First-principles data

Rb4Ge(P2S6)2 (C2/c, monoclinic)
functional: r²SCAN+rVV10
lattice constant a: 12.175 Å
lattice constant b: 7.989 Å
lattice constant c: 23.532 Å
cell angle β: 100.16 degrees

beta-K3AlF6 (I4/m)
functional: revPBE+D3
lattice constant a: 13.530 Å
lattice constant c: 8.730 Å

InSb2S4Cl (C2/m, monoclinic)
functional: PBE0
lattice constant a: 20.495 Å
lattice constant b: 3.845 Å
lattice constant c: 11.998 Å
cell angle β: 120.00 degrees
measured: a = 19.877, b = 3.852, c = 11.484 Å (293 K, X-ray diffraction, on the paper's own axes)

shandite-type Co3Sn2S2
functional: DFT-r2SCAN
lattice constant a: 5.360 Å
lattice constant c: 13.020 Å
measured: a = 5.371 Å (rhombohedral)

IrSb3 (Im-3)
functional: BLYP
lattice constant a: 9.585 Å
measured: a = 9.253 Å (skutterudite, 298 K)

thortveitite-type Mn2P2O7
functional: PBE+U
lattice constant a: 6.746 Å
lattice constant b: 8.726 Å
lattice constant c: 4.609 Å
cell angle β: 102.89 degrees
measured: a = 6.62, b = 8.578, c = 4.538 Å (powder, 296 K, X-ray diffraction, on the paper's own axes)

Cs2CdSn3Se8 (P212121)
functional: PBE0
lattice constant a: 8.095 Å
lattice constant b: 13.652 Å
lattice constant c: 18.760 Å
measured: a = 7.934, b = 12.734, c = 18.539 Å (293 K, diffraction, on the paper's own axes)

rocksalt NaCl (Fm-3m, cubic)
functional: optB86b-vdW
lattice constant a: 5.615 Å
measured: a = 5.64 Å

γ-Ni2SiO4
functional: r²SCAN+D3
lattice constant a: 8.022 Å
measured: a = 8.045 Å (293 K, diffraction)

corundum-type Cr2O3
functional: r²SCAN+U
lattice constant a: 4.966 Å
lattice constant c: 13.635 Å
measured: a = 4.959 Å (corundum, 298 K)

NbBr5 (P-1)
functional: r²SCAN+D4
lattice constant a: 6.575 Å
lattice constant b: 7.154 Å
lattice constant c: 9.716 Å
cell angle α: 109.00 degrees
cell angle β: 90.94 degrees
cell angle γ: 116.12 degrees

chalcopyrite MgSiP2
functional: DFT-HSE06
lattice constant a: 5.716 Å
lattice constant c: 10.157 Å
measured: a = 5.718 Å (chalcopyrite, 298 K)

hexagonal MgB2
functional: revPBE
lattice constant a: 3.092 Å
lattice constant c: 3.550 Å
measured: a = 3.087, c = 3.521 Å (polycrystal, 298 K, sintered 660 C 12 h then 1100 C 0.5 h, XRD Rietveld refinement)

1T-CrTe2 (P-3m1)
functional: LAK
lattice constant a: 4.010 Å
lattice constant c: 6.278 Å
measured: a = 3.788, c = 6.103 Å (powder X-ray diffraction)

diamond-cubic Ge (Fd-3m)
functional: AM05
lattice constant a: 5.680 Å
measured: a = 5.66 Å (298 K)

YTe3 (Cmcm, orthorhombic)
functional: BEEF-vdW
lattice constant a: 4.362 Å
lattice constant b: 26.407 Å
lattice constant c: 4.362 Å

LuAu2 (I4/mmm, tetragonal)
functional: vdW-DF2
lattice constant a: 3.820 Å
lattice constant c: 9.231 Å
measured: a = 3.623, c = 8.875 Å (MoSi2 type)

yttrium gallium garnet (Y3Ga5O12)
functional: r²SCAN+rVV10
lattice constant a: 12.250 Å
measured: a = 12.27 Å (garnet)

Heusler Ru2MnGa (Fm-3m, cubic)
functional: r²SCAN0
lattice constant a: 5.977 Å
measured: a = 5.992 Å (L21, 298 K)

karrooite (MgTi2O5) (Cmcm, orthorhombic)
functional: vdW-DF3-opt2
lattice constant a: 3.733 Å
lattice constant b: 9.743 Å
lattice constant c: 10.037 Å
measured: a = 3.745, b = 9.728, c = 9.99 Å (diffraction, on the paper's own axes)

CaZnOS (P63mc, hexagonal)
functional: DFT (LDA)
lattice constant a: 3.685 Å
lattice constant c: 11.068 Å
measured: a = 3.757 Å (hexagonal)

GdFeO3 (Pnma, orthorhombic)
functional: DFT-PBE
lattice constant a: 5.678 Å
lattice constant b: 7.693 Å
lattice constant c: 5.351 Å
measured: a = 5.598, b = 7.671, c = 5.352 Å (295 K, powder XRD, on the paper's own axes)

Ni3Sn-type Mg3Cd
functional: revPBE
lattice constant a: 6.405 Å
lattice constant c: 5.090 Å
measured: a = 6.26, c = 5.07 Å (D0_19, phase below 160 °C)

C15 ZrZn2 (Fd-3m)
functional: optB88-vdW
lattice constant a: 7.378 Å
measured: a = 7.381 Å (MgCu2 type)